DFT results

crystal, space group, case, theory, remark, result, lab value
Nb2Cu3, P4/nmm, -, DFT-LDA, -, "near-Fermi-level density of states (DOS, window half-width ≈ 0.2 eV) 0.817 states/eV per atom", -
Re3Ru, Imm2, -1.2% uniaxial strain along [001], DFT (PBEsol), -, calculated band gap 0.00 eV, -
cubic antiperovskite Ca3GeO, Pm-3m, "+3% biaxial strain in the (001) plane, other dimensions held", HSE12s, -, calculated band gap 0.34 eV, "Ca3GeO (Imma): optical gap = 0.8 eV (from a Tauc plot for a direct gap, at room temperature, by diffuse reflectance, on a pressed powder)"
LaH3, P6_3/mmc, -, r2SCAN meta-GGA, -, calculated min. direct gap 2.650 eV, LaH3 (Fm-3m): optical gap = 1.87 eV
VTe2, Pa-3, -, v2-sregTM, -, largest atomic spin magnetic moment 2.455 μ_B, -
PuSe2, P4/nmm, "+1.5% biaxial strain in the (001) plane, other dimensions held", TASK, -, "near-Fermi-level density of states (DOS, window half-width ≈ 0.2 eV) 0.886 states/eV per atom; electron spin polarization in an energy window around EF 85.11 %; largest atomic spin magnetic moment 5.169 μ_B", -
PbZrPI, R3m, -, MS0, -, formation energy per atom -0.50 eV per atom, -
AuGaSTe, Cc, -, PET-MAD-S 1.6 (machine-learned potential), -, formation energy per atom -0.39 eV per atom, -
Hg3Be5S7Se, P3m1, +2.4% biaxial strain in the (10-10) plane, DFT (PBEsol), -, E(ε) − E(0) 9.663 meV atom⁻¹; average in-plane stress (tensile positive) 3.521 GPa, -
Rh5Cu2, Immm, -1.2% uniaxial strain along [001], HSE06 hybrid DFT, -, calculated band gap 0.00 eV, -
C3H3BrO2, Cmc2_1, at 1 GPa, DD-r2SCANH, -, calculated band gap 5.55 eV, -
CaMg, Pm-3m, -, SevenNet-0 (machine-learned potential), -, arithmetic mean of the Voigt and Reuss shear moduli 9.89 GPa; Young's modulus (Voigt–Reuss–Hill average) 26.01 GPa; C11 30.75 GPa; C12 19.83 GPa; C44 14.71 GPa; Poisson's ratio (Voigt–Reuss–Hill average) 0.315, -
PbNiC2O6, R-3m, -, optB88-vdW, doubtful: it includes the strain energy of another functional's geometry, formation energy per atom -1.34 eV per atom, -
C8H16N2O8S2, P-1, -0.5% uniaxial strain along [001], r2SCAN+D3(BJ), -, E(ε) − E(0) -0.030 meV atom⁻¹; uniaxial stress (tension positive) -0.122 GPa, -
Ir4Rh5Ni, P4/mmm, "-1.5% uniaxial strain along [001], other dimensions held", DFT (PBEsol), -, "near-Fermi-level density of states (DOS, window half-width ≈ 0.2 eV) 1.197 states/eV per atom; E(ε) − E(0) 4.774 meV atom⁻¹; uniaxial stress (tension positive) -7.477 GPa", -
RbKHgTe, F-43m, -, optB88-vdW, -, K0 19 GPa, -
1T-PtSe2, P-3m1, "+2.25% biaxial strain in the (0001) plane, other dimensions held", DFT-LDA, doubtful: it relaxed to a cell whose proportions differ from the given one's by over 8%, "near-Fermi-level density of states (DOS, window half-width ≈ 0.2 eV) 0.288 states/eV per atom; mean magnitude of the group velocity on the Fermi surface 4.659 10⁵ m/s; E(ε) − E(0) 15.59 meV atom⁻¹; average in-plane stress (tensile positive) 5.646 GPa", -
NbCrIr6, P4/mmm, -, SevenNet-l3i5 (machine-learned potential), -, C44 171.3 GPa; Poisson's ratio (Voigt–Reuss–Hill average) 0.310; polycrystalline longitudinal elastic wave velocity vl 5.184 km s⁻¹; transverse sound velocity vt of the polycrystalline aggregate 2.722 km s⁻¹; θD from elastic constants 371.3 K, -
Ba2SnTe3, C2/c, -1.5% biaxial strain in the (001) plane, B1WC, -, calculated min. direct gap 2.529 eV, -
half-Heusler TiNiPb, -, -, PET-OMat-S+D3(BJ) (machine-learned potential), -, formation energy per atom -0.22 eV per atom, -
HfGa2F8, C2/m, -, HSE06 hybrid DFT, -, calculated min. direct gap 5.499 eV; hole effective mass mh* harmonically averaged over directions 1.598 m0, -
HfSn3O8, P2, at 3 GPa, r2SCAN meta-GGA, -, lattice parameter a 4.778 Å; b-axis lattice constant 5.700 Å; lattice constant c 5.204 Å; theoretical density 7.764 g cm⁻³; average nearest-neighbour interatomic distance 2.025 Å; d_min(Sn–first shell) 2.015 Å, -
MnFe2Cd, P4/mmm, -, DFT-LDA, doubtful; without LO-TO splitting, maximum zone-center phonon frequency (no LO-TO splitting) 293 1/cm, -
W2AlInS8, Cm, -, r2SCAN meta-GGA, -, average S-site bond length (first coordination sphere) 2.480 Å, -
Ir8Ni, I4/mmm, +2% biaxial strain in the (110) plane, r2SCAN meta-GGA, -, "near-Fermi-level density of states (DOS, window half-width ≈ 0.2 eV) 1.119 states/eV per atom; E(ε) − E(0) 19.25 meV atom⁻¹; average in-plane stress (tensile positive) 10.66 GPa", -
TiNb2TaC4, P2/m, on the lattice of TiW2TaC4, r2SCAN meta-GGA, -, average nearest-neighbour interatomic distance 2.178 Å; ⟨d⟩ from the Nb site to its 6 NNs 2.206 Å, -
Rh5Ni, Cmmm, on the lattice of Rh5Pt, SevenNet-0 (machine-learned potential), -, arithmetic mean of the Voigt and Reuss shear moduli 61.45 GPa; Young's modulus (Voigt–Reuss–Hill average) 167.3 GPa; Poisson's ratio (Voigt–Reuss–Hill average) 0.362; polycrystalline longitudinal elastic wave velocity vl 5.088 km s⁻¹; transverse sound velocity vt of the polycrystalline aggregate 2.369 km s⁻¹; θD from elastic constants 325.8 K, -
SrCdS2O8, R-3, -, SevenNet-l3i5 (machine-learned potential), -, volume 13.2 Å³/atom, -
ordered BCl0.5Br2.5, Pm, -, HSE06+D3, -, lattice parameter a 6.583 Å; b-axis lattice constant 7.195 Å; lattice constant c 6.609 Å; theoretical density 2.789 g cm⁻³; average nearest-neighbour interatomic distance 1.853 Å; β (conventional cell) 119.7 deg, -
CrNiF6, R-3, -2% biaxial strain in the (0001) plane, DFT (PBEsol), -, magnetic moment 0.00 Bohr magnetons per atom, -
Pt6CdAl, P4/mmm, -, HSE06 hybrid DFT, -, "near-Fermi-level density of states (DOS, window half-width ≈ 0.2 eV) 0.541 states/eV per atom", -
K2CuC2O6, Fdd2, -, DFT (PBEsol), doubtful, effective mass of electrons 4.67 m0, -